Computed values

ordered Si0.5Ge0.5 in R-3m, (11-20) surface, slab thickness 6.0 Å, H-passivated / DFT (PBEsol) / EA: 3.38 eV
ZnSiO3 in Imm2, N substituting for O (site 3 of 4), 1 in 30 / BLYP (remark: doubtful: it includes the strain energy of another functional's geometry) / substitution energy: 4.07 eV
TaMoN2 in P-3m1, (10-10) surface, 5.0 Å thick film / r2SCAN meta-GGA (remark: doubtful: it includes the strain energy of another functional's geometry) / γ_surf: 2.03 J/m^2
MoPt2-type VPt2 in Immm, (001) surface, 16.8 Å thick film / DFT (PBEsol) / DOS near E_F (about ±0.2 eV): 1.048 states/eV per atom
α-SnO / r2SCAN+D3(BJ) / formation enthalpy: -1.47 eV atom⁻¹ [expt.: formation enthalpy = -68.4 kcal/mol (single crystal, 298 K)]
zinc-blende GaP, (110) surface, 7.8 Å thick film / LAK / EA: 3.97 eV [expt.: electron affinity = 3.74 eV ((110) face, photoemission ionisation energy less the band gap)]
Al3In2GaN6 in P1 / MACE-MPA-0 (machine-learned potential) / formation enthalpy: -0.80 eV atom⁻¹
CsCl-type BeCo / TPSS / net spin moment: 0.16 Bohr magnetons per atom
Sn3Ge2SiN8 in Pm / DFT (PBEsol) / isotropic shear modulus μ (Hill approximation): 48.72 GPa / Young's modulus (Voigt–Reuss–Hill average): 130.7 GPa / ν_VRH: 0.341 / empirically estimated Vickers hardness: 7.357 GPa
ordered Zr0.5Ti0.5O2 in P2_12_12, (010) surface, 12.8 Å thick film / DFT (PBE) / mean nearest-neighbour (NN) spacing: 1.919 Å / vertical distance between the film's topmost and bottommost nuclei: 11.96 Å / shortest interatomic distance d_min: 1.821 Å
Cd3HgSeTe3 in Cm / PET-OMat-S+D3(BJ) (machine-learned potential) / transverse wave speed c_T in a polycrystalline solid: 1.400 km/s / Θ_D (elastic): 146.0 K
ZrTiSe4 in P2/m, sheet, 2 layers / PBE+D3(BJ) / cleavage energy E_cl: 0.53 J/m^2